Zn2SnO4 (dizinc stannate) in Imma / DFT-r2SCAN (remark: without LO-TO splitting) / highest-frequency Γ mode without LO–TO splitting 709 cm^-1 [expt.: Zn2SnO4 (inverse spinel, Fd-3m): highest zone-centre phonon 667 cm⁻¹ (ceramic, 300 K, Raman spectroscopy)]
ZrBa2Li2S5 in C2/m, biaxially strained by +1% in the (001) plane / DFT-PBEsol (remark: without LO-TO splitting) / highest-frequency Γ mode without LO–TO splitting 450 cm^-1
B3N2As in P3m1 / DFT-r2SCAN (remark: without LO-TO splitting) / highest-frequency Γ mode without LO–TO splitting 1045 cm^-1
C40 tantalum disilicide / DFT-PBEsol (remark: without LO-TO splitting) / highest-frequency Γ mode without LO–TO splitting 410 cm^-1